- Ni3Si in Pm-3m, +6.75% shear strain between [110] and [001]: r2SCAN+rVV10 electronic density of states near the Fermi level (within about 0.2 eV) 0.537 states/eV per atom, average Fermi velocity 1.633 10⁵ m/s, total energy per atom referenced to zero strain 22.81 meV per atom, tangential stress 10.49 GPa
- Rb2NaRhI6 in P-3m1: PET-MAD-S 1.6 (machine-learned potential) formation energy -1.24 eV/atom
- Gd3RhZn2 in P4/mmm: PET-OMat-S (machine-learned potential) elastic tensor component C44 17.55 GPa, Poisson's ratio from the Hill-averaged bulk and shear moduli 0.356, polycrystalline P-wave velocity 3.190 km s⁻¹, polycrystalline shear wave velocity 1.509 km s⁻¹, θD from elastic constants 178.4 K
- BaAgZn2Ga in Imm2, at 3 GPa: PET-OMAD-S (machine-learned potential) atomic volume 20.8 Å3/atom
- GaSb, at 1 GPa: r2SCAN+D4 atomic volume 28.0 Å3/atom
- BiTeF in P63mc: AM05 calculated band gap 1.23 eV
- fluorite-type SrCl2 in Fm-3m, -1.2% biaxial strain in the (111) plane: HSE03 calculated band gap 6.39 eV [observed: unstrained SrCl2 (Fm-3m): band gap = 7.5 eV (Cl K and L2)]
- Mg2Y3Sc in P4/mmm, -3% uniaxial strain along [100]: r2SCAN meta-GGA (remark: without LO-TO splitting) highest-frequency Γ mode without LO–TO splitting 228 cm⁻¹